Calculated properties

Pt$_3$NiAl$_4$ in R3, neutral interstitial hydrogen atom (H$_{i}$), 32-atom cell | GGA-PBEsol | largest host-atom relaxation distance 0.161 angstrom
ordered In$_{0.5}$Ga$_{0.5}$P$_{0.5}$As$_{0.5}$(010) surface in Pm, 18.3 Å film | GGA-PBEsol | IP 5.01 eV
6H-lead diiodide | PBE+D3(BJ) | average volume per atom 41.9 Å³/atom; vs measured: volume 41.84 Å³/atom (diffraction)
BiSbTe$_3$ in R3m, nanosheet, 3 layers | PBEsol+D3(BJ) (remark: doubtful) | E$_{vac}$ − E$_{CBM}$ 4.56 eV
ordered Ga$_{0.5}$Al$_{0.5}$N in P3m1, neutral native aluminum interstitial (Al$_{i}$), 36-atom cell | GGA-PBE | net spin magnetisation per cell 1 μ_B | highest spin magnetic moment among all atomic sites 0.158 μ_B
orthorhombic NiGe in Pnma, (100) surface, 5.3 Å film | GGA-PBEsol | electronic density of states near the Fermi level (within about 0.2 eV) 0.664 states/eV per atom
MoSeTe in Pnma, nanosheet, 3 layers | HSE | E$_{vac}$ − E$_{CBM}$ 3.76 eV
ordered Mg$_{0.5}$Cd$_{0.5}$GeP$_2$ in I$\bar{4}$ | GGA-PBE | directionally averaged hole effective mass (harmonic mean) 0.257 m0
4H hexagonal elemental silver(0001) surface, 12.1 Å film | GGA-PBEsol | E$_{vac}$ − E$_F$ 4.66 eV; vs measured: Ag (phase not stated): work function 4.3 eV (vacuum work function)
cadmium(II) chloride (CdCl$_2$) in R$\bar{3}$m, nanosheet, 2 layers | r2SCAN+D3(BJ) | E$_{vac}$ − E$_{CBM}$ 3.90 eV
Ti2Ni2GeSi in Pmn21 | GGA-PBEsol | electronic density of states near the Fermi level (within about 0.4 eV) 0.566 states/eV per atom
CdHg$_2$Te$_3$ in P3m1, substitutional iodine impurity at the tellurium site (ITe) (next to 4 Hg), 1 in 12 | GGA-PBE | energy of substitution 0.02 eV
1T-hafnium(IV) selenide, nanosheet, 2 layers | HSE | E$_{vac}$ − E$_{CBM}$ 4.85 eV
ordered Hf$_{0.5}$Ti$_{0.5}$O$_2$ in P2/c | GGA-PBE | a-axis lattice constant 5.510 angstrom | b lattice parameter 5.522 angstrom | c lattice constant 5.810 angstrom | calculated density 6.180 g cm⁻³ | mean nearest-neighbour (NN) spacing 1.962 angstrom | ∠(a, c) of the conventional cell 118.1 deg; vs measured: Hf0.5Ti0.5O2 (Pbcn): density 7.21 g/cm³
Bi$_3$SbSe$_2$STe$_3$ in Cm | PET-MAD-S 1.6+D3(BJ) (machine-learned potential) | average volume per atom 30.9 Å³/atom
InAl$_2$P$_2$As in Imm2 | GGA-PBEsol | heat of formation -0.41 eV per atom
Ti$_2$CN(10$\bar{1}$0) surface in R$\bar{3}$m, 5.2 Å film | GGA-PBEsol | E$_{vac}$ − E$_F$ 3.99 eV
ScSbSe$_2$Te in R3m, nanosheet, 1 layer | PBE+D3(BJ) | conduction-band effective mass 0.12 m0
ordered Sc$_{0.5}$In$_{0.125}$Al$_{0.25}$Ga$_{0.125}$N in P2/m, substitutional germanium impurity at the aluminum site (GeAl), 1 in 4 | PET-OMAD-S (machine-learned potential) | energy of substitution 2.79 eV
TiMoS$_4$ in P$\bar{6}$m2, substitutional arsenic impurity at the sulfur site (AsS) (next to 3 Mo), 1 in 16 | LDA (remark: doubtful: it includes the strain energy of another functional's geometry) | energy of substitution 1.93 eV
In$_2$Ga$_4$AlP$_7$ in Imm2, neutral gallium vacancy defect (VGa) (site 1 of 4), 28-atom cell | GGA-PBEsol | calculated maximum bandgap in the neighbourhood of the Fermi energy 1.088 eV | calculated ε(lowest unoccupied) − ε(highest occupied) 0.000 eV
cubic aluminium nitride in F$\bar{4}$3m | GGA-PBEsol | heat of formation -1.45 eV per atom; vs measured: AlN (hexagonal, P63mc): formation enthalpy -318 kJ/mol, or -1.648 eV/atom (298 K)
Heusler LuAu$_2$In, substitutional gallium impurity at the indium site (GaIn), 1 in 8 | GGA-PBE | a-axis lattice constant 6.914 angstrom | mean dopant-site bond length (CN = 8) 2.926 angstrom | per-atom volume change ΔV/V$_0$ -0.791 %
rock-salt barium monoselenide(110) surface in Fm$\bar{3}$m, 18.9 Å film | SevenNet-l3i5 (machine-learned potential) | surface energy σ 0.54 J m⁻²